Computed values

Sr5Co2Fe2O11 (space group Immm) was studied in r²SCAN+U, where its maximum local magnetic moment equals 3.72 μ_B, its net magnetization equals 0.00 T and its energy advantage of parallel spin alignment over the best alternative arrangement equals -259.4 meV per magnetic atom.
LiNi2CuB2 (space group P6222) was studied in PBEsol, where its calculated density equals 6.02 g/cm³ and its DOS at EF equals 0.20 per eV per atom.
Within r2SCAN, Y2CuSi3 (space group Pmm2) is found to have an E_form of -0.76 eV per atom.
KCrF4 (space group P4/mbm) was studied in r2SCAN, where its r2SCAN saturation magnetization μ_0M_s equals 0.00 T.
Within r2SCAN, Ti2VC2 (space group Cm) is found to have an E_form of -0.81 eV per atom.
Within r2SCAN, TiMn4ZnGa2 (space group I41/amd) is found to have a DOS at EF of 0.47 per eV per atom.
ZrO2 (space group P4/n) was studied in r2SCAN, where its calculated density equals 6.23 g/cm³, its signed distance to the hull of all other phases (positive above) equals 48 meV per atom and its cohesive energy per atom equals 7.48 eV per atom. Measurements on ZrO2 (phase not stated) find a density of 6.1 g/cm³ (structural zirconia ceramic) and a cohesive energy of 7.573 eV per atom (heats of formation).
ScTiGe (space group I4/mmm) was studied in r2SCAN, where its calculated density equals 4.90 g/cm³, its signed distance to the hull of all other phases (positive above) equals 16 meV per atom, its cohesive energy per atom equals 4.98 eV per atom and its DOS at EF equals 0.52 per eV per atom.
Within r2SCAN, TaOs2B (space group Cmcm) is found to have a calculated density of 18.60 g/cm³, a signed distance to the hull of all other phases (positive above) of 130 meV per atom, a cohesive energy per atom of 7.93 eV per atom and a DOS at EF of 0.70 per eV per atom.
Within r²SCAN+U, NiF3 (space group P212121) is found to have an average volume per atom of 10.2 Å^3/atom.
KIrCl4F2 (space group C2/c) was studied in r2SCAN, where its maximum local magnetic moment equals 0.81 μ_B, its net magnetization equals 0.00 T and its energy advantage of parallel spin alignment over the best alternative arrangement equals -7.9 meV per magnetic atom.
LiBS2 (space group Fmmm) was studied in r2SCAN, where its calculated density equals 1.54 g/cm³, its signed distance to the hull of all other phases (positive above) equals 88 meV per atom and its cohesive energy per atom equals 4.25 eV per atom.
Within PBE, SmZn2Ge2 (space group I4/mmm) (remark: 4f levels left out) is found to have a calculated bandgap of 0.00 eV.
Au3In2Sn4 (space group Imm2) was studied in r2SCAN, where its average volume per atom equals 24.7 Å^3/atom.
(PHClF)(PClF2) (space group P1) was studied in r²SCAN+D4, where its E_form equals -1.47 eV per atom.
BaCaSn (space group P-62m) was studied in r2SCAN, where its average volume per atom equals 38.3 Å^3/atom.
Within r²SCAN+rVV10, VMoO5F (space group Pm) is found to have an average volume per atom of 11.9 Å^3/atom.
BiSI (space group P3m1) was studied in r²SCAN+D4, where its average volume per atom equals 33.2 Å^3/atom. In experiments on BiSI (Pnma), the volume is 29.62 Å³/atom (diffraction).
α-LiGaO2 (space group R-3m) was studied in r2SCAN, where its E_form equals -2.18 eV per atom.
Within r2SCAN, LiEuOs4P4 (space group P4/mmm) is found to have a maximum local magnetic moment of 6.83 μ_B, a net magnetization of 0.51 T, an abs(P(EF)) of 14 % and an energy advantage of parallel spin alignment over the best alternative arrangement of 0.0 meV per magnetic atom.
Within r2SCAN, ordered Rb0.5K0.5Sn (space group C2/c) is found to have an E_form of -0.37 eV per atom.
Within r2SCAN, EuZnGaO4 (space group R3m) is found to have an average volume per atom of 12.7 Å^3/atom.
Within PBE, NaNbF6 (space group Fm-3m) is found to have a net spin moment of 0.00 Bohr magnetons per atom.
Within r²SCAN+rVV10, In2TiBr6 (space group P4/mnc) is found to have an E_form of -1.10 eV per atom.
Within LDA, ZrV3S8 (space group P-3m1) is found to have a net spin moment of 0.00 Bohr magnetons per atom.
Within r2SCAN, Co2FeO4 (space group Fd-3m) is found to have a calculated density of 5.67 g/cm³, a signed distance to the hull of all other phases (positive above) of 53 meV per atom, a cohesive energy per atom of 5.04 eV per atom and a DOS at EF of 0.51 per eV per atom.
orthorhombic CsAgCl2 was studied in r2SCAN, where its calculated density equals 4.30 g/cm³.
Within PBE0, KIF4 (space group P4/mbm) is found to have a net spin moment of 0.00 Bohr magnetons per atom.
SrCaMnSb2 (space group Cc) was studied in r2SCAN, where its net spin moment equals 0.00 Bohr magnetons per atom.
Within r2SCAN, Cs2LiInH6 (space group R-3m) is found to have a calculated density of 3.92 g/cm³, a signed distance to the hull of all other phases (positive above) of 37 meV per atom and a cohesive energy per atom of 2.15 eV per atom.
V4FeP (space group I422) was studied in r2SCAN, where its maximum local magnetic moment equals 1.37 μ_B, its net magnetization equals 0.00 T, its abs(P(EF)) equals 0.0 % and its energy advantage of parallel spin alignment over the best alternative arrangement equals -23.3 meV per magnetic atom.
Tl2Hf5Se8Br6 (space group P-3) was studied in HSE06, where its calculated direct gap Eg^dir equals 1.25 eV.